formula	space group	system	theory	remark	result	experiment
CaHf2O6Pb	Pmm2	-	PBEsol	doubtful	electron effective mass 0.87 m_e	-
CuHf2Pt	-	(110) film, approximately 9 Å thick, with Mn on the outermost Cu sites	PBE	-	work function 3.9 eV	-
Ga5AlSb4As2	C2	-	MACE-MPA-0+D3(BJ) (machine-learned potential)	-	longitudinal speed of sound in a polycrystal 4.238 km/s; transverse speed of sound in a polycrystal 2.302 km/s; elastic Debye temperature 256.2 K	-
Ag2PbS4Si	Aem2	-	LDA	doubtful: the gap is so narrow that the bands may be inverted	electron effective mass 0.49 m_e	-
Rh2SbSe8	P-1	-	PET-OMAD-S (machine-learned potential)	-	formation energy -0.3 eV/atom	-
rock-salt ClCs	Fm-3m	(001) face, 13.8 Å thick film	HSE06@PBE	-	electron affinity 0.9 eV	-
AuBr	P42/ncm	sheet, N = 3 layers	LDA	-	electron affinity 4.0 eV	-
antifluorite BBe2	-	(111) face, 15.8 Å thick film	PBEsol	-	work function 4.2 eV	-
CGe7	P3m1	In substitutional on Ge (InGe) (site 5 of 7), 1-in-28 replacement	rev-vdW-DF2	doubtful: it includes the strain energy of another functional's geometry	substitution energy 1.0 eV	-
AsIn3PSb	Cm	(010) face, 4.4 Å thick film	PET-MAD-S 1.6 (machine-learned potential)	-	surface energy 0.5 J/m2	-
WGeSi	I4mm	(100) surface, 4.9 Å film	PET-OMat-S (machine-learned potential)	-	surface energy 2.0 J/m2	-
CsNC	Amm2	(010) surface, 11.5 Å film	LDA	-	electron affinity 1.7 eV	-
MnS2	P-1	sheet, 1 layer	PBE	doubtful: it includes the strain energy of another functional's geometry	formation energy -0.6 eV/atom	-
ordered W0.5Mo0.5Te2	P21/m	-	PBE+D3(BJ)	-	density of states within about 0.4 eV of the Fermi level 0.334 states/eV per atom	-
TiNbGe2Si2	C2	(100) surface, 4.3 Å film	PBEsol	-	surface energy 1.7 J/m2	-
ordered Sb2S1.5Te1.5	-	sheet	r2SCAN+D3(BJ)	-	electron affinity 4.7 eV	-
MgZn2O3	P63mc	neutral Zn vacancy (site 1 of 2), 48-atom cell, from the pure elements	PET-OMat-S+D3(BJ) (machine-learned potential)	-	formation energy 5.4 eV	-
P2Se3	P21/c	-	LDA	-	calculated band gap 1.3 eV	-
stishovite (O2Si)	-	(110) face, 14.8 Å thick film	r2SCAN+D4	-	ionization potential 8.3 eV	O2Si (amorphous): ionisation energy = 9.4 eV
InSc2AlO6	R3	-	LDA	-	density 5.111 g/cm³; mean distance to the nearest neighbour 1.956 Å; lattice constant a 5.162 Å; lattice constant c 13.84 Å; mean distance from Sc to its 6 nearest neighbours 2.094 Å	-
MnP-type PW	-	(100) face, 14.2 Å thick film	LDA	-	surface energy 2.7 J/m2	-
Se2Ta	P63/mmc	P substitutional on Se (PSe), 1-in-16 replacement	LDA	doubtful: it includes the strain energy of another functional's geometry	substitution energy 1.3 eV	-
Sn3SeTe2	P-3m1	under -0.75% of biaxial strain in the (0001) plane ({111} on the underlying cubic axes)	PBEsol	-	lattice constant a 4.341 Å; lattice constant c 10.74 Å	-
ordered GeS0.5Se0.5	Pmn21	-	HSE06	-	calculated band gap 1.3 eV	GeS0.5Se0.5 (alloy, Pnma): band gap = 1.38 eV (polarised absorption and photoreflectance)